| Compound | Space group | Case | experiment | Functional | Remark | Result |
|---|---|---|---|---|---|---|
| Cu3Au5 | P4/mmm | - | - | GGA-PBEsol | - | frequency of the lowest Γ-point optical mode (negative values denote imaginary frequencies) 35.51 cm⁻¹ |
| C4H12I6O4Ta2 | P-1 | - | - | HSE06+D3 | - | computed smallest direct gap 2.436 eV |
| Pb7Fe7F34 | C2/m | - | volume 14.24 Å³/atom (diffraction) | PBEsol0 | not the ground state | atomic volume 14.0 Å3/atom |
| ordered AlTa0.5Nb0.5O4 | Cm | - | - | SevenNet-0+D3(BJ) (machine-learned potential) | - | shear modulus (VRH average) 71.68 GPa; VRH Young's modulus 190.1 GPa; Hill-averaged Poisson ratio 0.326; v_L (polycrystal) 7.256 km s⁻¹; transverse elastic wave velocity in the polycrystal 3.688 km s⁻¹; Debye temperature (elastic) 538.0 K |
| CuCoRhTi | F-43m | - | - | r²SCAN | - | computed electronic band gap 0.00 eV |
| SnTi2 | P6_3/mmc | -2.4% (10-10) biaxial strain | unstrained SnTi2 (P63/mmc): volume 17.81 Å³/atom (diffraction) | r²SCAN+SOC | - | atomic volume 17.6 Å3/atom |
| MoHgO4 | P2/c | - | MoHgO4 (C2/c): volume 13.58 Å³/atom (diffraction) | DFT-LDA | - | atomic volume 12.4 Å3/atom |
| LiYbTe2 | Fd-3m | - | - | MS2 | 4f levels left out | computed electronic band gap 1.11 eV |
| Mo2PrSi2C | P4/mmm | -1.5% (001) biaxial strain | - | vdW-DF3-opt1 | - | near-Fermi-level density of states (DOS, window half-width ≈ 0.2 eV) 0.528 states/eV per atom; energy relative to the unstrained structure 10.31 meV atom⁻¹; average in-plane stress (tensile positive) -6.922 GPa |
| Al5Cu3PtIr | P4mm | - | - | HSE | doubtful: it includes the strain energy of another functional's geometry | ΔE_f -0.56 eV per atom |
| ordered Hg0.5Cd0.5S0.5Te0.5 | R3m | - | - | HSE | - | computed electronic band gap 0.00 eV |
| V2MnBaK2O8 | P-3m1 | +2% (11-20) biaxial strain | - | EV93 | - | net spin moment 0.36 μB/atom |